{"compound": "monoclinic GaAl₄BP₆", "space_group": "Cm", "system": "+3% uniaxial strain along [010]", "method": "GW (G0W0@PBEsol)", "calculated band gap E_g [eV]": 1.70}
{"compound": "MnPt3", "space_group": "P4/mmm", "system": "+1.6% biaxial strain in the (001) plane", "method": "DFT-r2SCAN", "cell volume per atom [Å3/atom]": 15.2, "measured": "unstrained MnPt3 (Pm-3m): volume 14.80 Å³/atom (diffraction)"}
{"compound": "tetragonal ZrCr₂Ge₂", "space_group": "I4/mmm", "system": "at 7.5 GPa", "method": "DFT-PBEsol", "cell volume per atom [Å3/atom]": 14.7}
{"compound": "tetragonal Zr₅Ir₄Co", "space_group": "P4/mmm", "method": "DFT-PBEsol", "calculated density [g/cm3]": 12.58, "mean nearest-neighbor separation [Å]": 2.800, "unit cell dimension a [Å]": 3.110, "unit-cell edge length c [Å]": 17.52, "mean first-shell distance ⟨R⟩ for the Ir site [Å]": 2.944}